DFT results

DFT (PBEsol) predicts that tetragonal copper hafnium vanadium oxide (Cu2HfVO4) (space group P4/mmm) (at 4 gigapascals) has a change in volume of -1.777 %.

DFT (PBE) predicts that rhombohedral gallium carbide (Ga4C3) (space group R-3m) has a volume of 12.7 Å³ per atom.

DFT (PBEsol) gives orthorhombic indium gallium aluminum nitride (InGaAlN3) (space group Cmc2_1) (at 5 gigapascals) (remark: doubtful) a hole mass (harmonic mean over directions) of 0.554 m_e.

r2SCAN meta-GGA predicts that In6Se7 (space group P21/m) (-1% uniaxial strain along [100]) has a longest distance from Se to its first shell of neighbours of 3.156 Å and a mean transverse strain of 0.312 %.

DFT (PBEsol) predicts that trigonal indium gallium aluminum nitride (In3GaAl2N6) (space group P3m1) (uniaxial strain ε = -0.75% along [1-100]) has a hole mass (harmonic mean over directions) of 0.504 m_e, an energy relative to the unstrained cell of 0.414 meV/atom and a uniaxial stress, positive in tension of -1.531 GPa.

r2SCAN meta-GGA gives MnFe7 (space group Cmmm) (remark: doubtful: it includes the strain energy of another functional's geometry) an energy of formation of 0.11 eV per atom.

DFT (PBE) gives cubic magnesium phosphide (Mg3P2) (space group Pn-3m) (remark: without LO-TO splitting) a top optical phonon of 377 cm⁻¹.

DFT (PBEsol) gives monoclinic ordered Ge0.5Si0.5P (space group Cm) ((010)-plane biaxial strain: +4.5%, cell clamped out of plane) a density of states within about 0.2 eV of the Fermi level of 0.214 states/eV per atom, a mean Fermi velocity of 11.86 10⁵ m/s, an energy relative to the unstrained cell of 42.46 meV/atom and a mean in-plane stress, positive in tension of 8.242 GPa.

r2SCAN meta-GGA gives cubic KRbInAgCl6 (space group F-43m) an energy of formation of -1.60 eV per atom.

BLYP predicts that rhombohedral ordered Ta0.5Nb0.5Co2 (space group R-3m) (spin-unpolarized) (remark: doubtful: it includes the strain energy of another functional's geometry) has an energy relative to the ferromagnetic start of 1.60 meV per Co atom.

As measured, LaSe (Fm-3m) has a bulk modulus of 74 GPa (powder, synchrotron X-ray diffraction in a diamond anvil cell). DFT-LDA predicts that rocksalt LaSe (space group Fm-3m) has a bulk modulus of 84 GPa.

r2SCAN meta-GGA gives a two-dimensional crystal of CaH4HgO4 an electron affinity of 2.33 eV.

DFT (PBE) gives a sheet of Ge2Se3S (on the lattice of Sn2Se3S) an ionization potential of 6.32 eV.

MACE-MPA-0 (machine-learned potential) predicts that tetragonal SnZr2GeO8 (space group P-4m2) has an energy of formation of -2.48 eV per atom.

rev-vdW-DF2 predicts that trigonal W3TiS5Se3 (space group P3m1) has a density of states within about 0.4 eV of the Fermi level of 0.198 states/eV per atom.

Experiment gives unstrained SrRuO3 (orthorhombic, Pnma) a density of 6.484 g/cm³. DFT (PBE) gives SrRuO3 (space group I4/mcm) (-0.8% biaxial strain in the (001) plane) a lattice constant a of 5.517 Å, a lattice constant c of 8.084 Å, a density of 6.389 g/cm³, a mean distance to the nearest neighbour of 2.108 Å, a shortest distance from O to its first shell of neighbours of 1.988 Å and a longest distance from O to its first shell of neighbours of 2.021 Å.